Calculated properties

As measured, PrFe4P12 (Im-3) has a = 7.812 Å (single crystal, 300 K, synchrotron X-ray azimuthal scan).
Task: estimate the vdW-DF-cx result for PrFe4P12 (Im-3).
Answer: lattice constant a 7.769 Å

Q: What does r²SCANh give for LiTi₂O₄ spinel?
A: The theoretical band gap is 0.00 eV.

In experiments on Cd4P2I3 (Pbca), a = 12.654, b = 12.89, c = 12.725 Å (diffraction, on the paper's own axes).
Task: estimate the rev-vdW-DF2 result for orthorhombic Cd₄P₂I₃ (No. 61).
Answer: lattice constant a 12.650 Å, lattice constant b 12.989 Å and lattice constant c 12.745 Å

Q: What does G0W0@r²SCAN give for K2NiF4-type Ba₂ZrS₄ (geometry optimized at the r²SCAN+rVV10 level)?
A: The theoretical least direct gap is 1.96 eV.

Q: What does PBE+D3 give for orthorhombic perovskite neodymium scandium oxide?
A: The energy of formation is -3.55 eV per atom.

Experiment gives TiAg (P4/nmm) a = 2.903 Å.
Task: estimate the PBEsol result for B11 TiAg.
Answer: lattice constant a 2.873 Å and lattice constant c 8.043 Å

Experimentally, Gd(NO3)(OH)2 (P21) has a volume of 10.11 Å³/atom (296 K, diffraction).
Task: estimate the revPBE+D3 result for monoclinic Gd(NO₃)(OH)₂ (No. 4).
Answer: volume 10.2 Å³ per atom

Experiment gives CaTe (Fm-3m) a = 6.358 Å (cubic).
Task: estimate the revTPSS result for rock-salt CaTe (Fm-3m).
Answer: lattice constant a 6.376 Å

As measured, K3SmAs2S8 (C2/c) has a volume of 27.49 Å³/atom (220 K, diffraction).
Task: estimate the revPBE+D3 result for monoclinic K₃SmAs₂S₈ (No. 15).
Answer: volume 26.4 Å³ per atom

Experiment gives Re (P63/mmc) a = 2.76, c = 4.45 Å (hcp (A3), 298 K).
Q: What does r²SCANh give for hcp Re (P63/mmc)?
A: The lattice constant a is 2.750 Å and the lattice constant c is 4.454 Å.

Q: What does BEEF-vdW give for tetragonal LaCoGe₃ (lanthanum cobalt germanide) (No. 107)?
A: The energy of formation is -0.56 eV per atom.

Task: estimate the PBE0 result for pyrochlore LHO (No. 227).
Answer: volume 14.2 Å³ per atom

When Bi12GeO20 (I23) is measured, the bulk modulus is 63.3 GPa.
Q: What does rVV10 give for Bi12GeO20 (I23)?
A: The bulk modulus is 60 GPa.

In experiments on GaF3 (R-3c), the band gap is 9.8 eV.
Task: estimate the LC-ωPBE result for rhombohedral gallium(III) fluoride (single point on the r2SCAN geometry).
Answer: theoretical band gap 13.58 eV

Experiment gives ReB2 (P63/mmc) a volume of 9.08 Å³/atom (diffraction).
Q: What does RPBE give for hexagonal ReB2 (P63/mmc)?
A: The volume is 9.3 Å³ per atom.

Task: estimate the HSE06 result for tetragonal Hf₃Ge₂ (hafnium germanide) (No. 127).
Answer: volume 18.6 Å³ per atom

When Sr2CaWO6 (P21/c) is measured, the band gap is 3.6 eV (powder, diffuse reflectance).
Q: What does G0W0@r²SCAN give for Sr2CaWO6 (P21/c) (on the r2SCAN structure)?
A: The theoretical band gap is 5.25 eV.

Experimentally, NbSe3 (P21/m) has a volume of 21.24 Å³/atom (diffraction).
Task: estimate the OFR2 result for monoclinic niobium triselenide (No. 11).
Answer: volume 21.7 Å³ per atom

In the lab, La2MgTiO6 (P21/c) shows a = 5.564 Å (powder XRD, on the paper's own axes).
Q: What does HSE06 give for monoclinic lanthanum magnesium titanate (No. 14)?
A: The lattice constant a is 5.536 Å, the lattice constant c is 9.596 Å and the cell angle β is 125.14 degrees.

Q: What does HSEsol give for paraelectric caesium dihydrogen phosphate?
A: The theoretical least direct gap is 7.19 eV.

Q: What does revPBE+D3 give for inverse spinel diiron nickel tetraoxide (No. 74) (remark: D3 may have made this false)?
A: The volume is 10.2 Å³ per atom.

Experimentally, Ru (P63/mmc) has a = 2.704, c = 4.278 Å (powder, X-ray diffraction).
Task: estimate the PBEsol result for hcp Ru (P63/mmc).
Answer: lattice constant a 2.691 Å and lattice constant c 4.248 Å

Experiment gives BaClF (P4/nmm) a = 4.394, c = 7.225 Å (diffraction).
Q: What does BLYP give for matlockite-type barium chlorofluoride (No. 129)?
A: The lattice constant a is 4.497 Å and the lattice constant c is 7.459 Å.

Experiment gives MnI2 (P-3m1) a formation enthalpy of -248 kJ/mol (298 K).
Q: What does PBE+U give for MnI2 (P-3m1)?
A: The energy of formation is -0.79 eV per atom.